{"formula": "CdGa4As4S", "sg": "R3m", "xc": "G0W0 with spin-orbit coupling", "calculated VBM–CBM gap [eV]": 1.32}
{"formula": "trigonal Yb9Sn3O2", "sg": "P-3m1, #164", "xc": "HSE06 hybrid DFT", "calculated VBM–CBM gap [eV]": 0.00}
{"formula": "keutschite (AgCu2AsS4)", "xc": "HSE06 hybrid DFT", "calculated VBM–CBM gap [eV]": 1.46}
{"formula": "MgHgS2", "sg": "I-42d", "xc": "HSEsol", "calculated VBM–CBM gap [eV]": 2.23}
{"formula": "tetragonal MnNi6As", "sg": "P4/mmm, #123", "xc": "r²SCAN+rVV10", "calculated VBM–CBM gap [eV]": 0.00}
{"formula": "orthorhombic SrCaSi", "sg": "Pnma, #62", "xc": "HSE06 hybrid DFT", "calculated VBM–CBM gap [eV]": 0.80}
{"formula": "cubic CdZn3S4", "sg": "P-43m, #215", "measured": "Cd0.25Zn0.75S (alloy, P63mc): band gap = 3.2 eV (film, optical absorption)", "xc": "HSE06+D3", "calculated VBM–CBM gap [eV]": 3.04}
{"formula": "orthorhombic Bi2TiO5", "sg": "Cmc21, #36", "xc": "PBE0", "calculated VBM–CBM gap [eV]": 4.59}
{"formula": "tetragonal Ba4Ga4SnSe12", "sg": "P-421c, #114", "measured": "band gap = 2.16 eV (tetragonal)", "xc": "DD-r²SCANH with spin-orbit coupling", "calculated VBM–CBM gap [eV]": 2.75}
{"formula": "hexagonal Mg3BN3", "sg": "P63/mmc, #194", "xc": "r²SCANh", "calculated VBM–CBM gap [eV]": 2.51}
{"formula": "Sr3InP3", "sg": "Pnma", "xc": "r²SCAN+rVV10", "calculated VBM–CBM gap [eV]": 1.06}
{"formula": "hexagonal Pr2Ga2I", "sg": "P63/mmc, #194", "xc": "HSE06 hybrid DFT", "remark": "4f levels left out", "calculated VBM–CBM gap [eV]": 0.00}
{"formula": "tetragonal GaSn2Sb", "sg": "I-42d, #122", "xc": "HSE06 hybrid DFT", "calculated VBM–CBM gap [eV]": 0.00}
{"formula": "monoclinic Zn2In2O5", "sg": "Cm, #8", "measured": "Zn2In2O5 (phase not stated): band gap = 2.9 eV (3.6e+20 carriers per cm³)", "xc": "HSE06 hybrid DFT", "calculated VBM–CBM gap [eV]": 2.44}
{"formula": "tetragonal Sr4Ti3O10", "sg": "I4/mmm, #139", "measured": "Sr4Ti3O10 (I4/mmm): band gap = 3.39 eV (film, 49.3 nm, in the basal plane, ellipsometry and reflectivity)", "xc": "an optimally tuned hybrid with spin-orbit coupling", "calculated VBM–CBM gap [eV]": 3.83}
{"formula": "garnet-type La3Sc2Ga3O12", "xc": "HSE06 hybrid DFT", "calculated VBM–CBM gap [eV]": 5.04}
{"formula": "monoclinic NaAlTi3O8", "sg": "Cm, #8", "xc": "HSE06 hybrid DFT", "calculated VBM–CBM gap [eV]": 4.35}
{"formula": "tetragonal Nb5Sb4", "sg": "I4/m, #87", "measured": "band gap = 0 eV (a metal, no gap)", "xc": "r2SCAN meta-GGA", "calculated VBM–CBM gap [eV]": 0.00}
{"formula": "monoclinic CdAl4As4Se", "sg": "Cm, #8", "xc": "HSE06 hybrid DFT", "calculated VBM–CBM gap [eV]": 2.37}
{"formula": "cubic Zn4B6O12Se", "sg": "I-43m, #217", "measured": "band gap = 4.42 eV (optical)", "xc": "r2SCAN meta-GGA", "calculated VBM–CBM gap [eV]": 5.11}
{"formula": "hexagonal InGaSe3", "sg": "P61, #169", "xc": "HSE06 hybrid DFT", "calculated VBM–CBM gap [eV]": 2.30}
{"formula": "orthorhombic SrGa2Se4", "sg": "Cccm, #66", "xc": "HSE06 hybrid DFT", "calculated VBM–CBM gap [eV]": 2.78}
{"formula": "orthorhombic CePt2Au3", "sg": "Imm2, #44", "xc": "r2SCAN meta-GGA", "calculated VBM–CBM gap [eV]": 0.00}
{"formula": "tetragonal Cd2SbBr", "sg": "I-42d, #122", "xc": "r2SCAN meta-GGA", "calculated VBM–CBM gap [eV]": 0.89}
{"formula": "monoclinic AgSbSiO5", "sg": "C2/c, #15", "xc": "r²SCAN0", "calculated VBM–CBM gap [eV]": 4.21}
{"formula": "orthorhombic K2CuSb", "sg": "Cmcm, #63", "xc": "r²SCANh", "calculated VBM–CBM gap [eV]": 1.83}
{"formula": "trigonal CaMg5Bi4", "sg": "P-3m1, #164", "xc": "HSE06 hybrid DFT", "remark": "without spin-orbit coupling", "calculated VBM–CBM gap [eV]": 0.52}
{"formula": "orthorhombic Y3GaS6", "sg": "Cmc21, #36", "measured": "band gap = 2.88 eV (powder, optical absorption edge)", "xc": "HSE06 hybrid DFT", "calculated VBM–CBM gap [eV]": 3.06}
{"formula": "ZnC2O4N4H6", "sg": "Pc", "xc": "an optimally tuned hybrid with spin-orbit coupling", "calculated VBM–CBM gap [eV]": 8.82}
{"formula": "NaGaGe2O6 pyroxene", "xc": "HSE06 hybrid DFT", "calculated VBM–CBM gap [eV]": 4.80}
{"formula": "wurtz-stannite Cu2CdSiS4", "measured": "band gap = 2.52 eV (powder, UV/Vis/NIR diffuse reflectance)", "xc": "r2SCAN meta-GGA", "calculated VBM–CBM gap [eV]": 1.44}
{"formula": "rhombohedral GdCo12B6", "sg": "R-3m, #166", "xc": "r2SCAN meta-GGA", "calculated VBM–CBM gap [eV]": 0.00}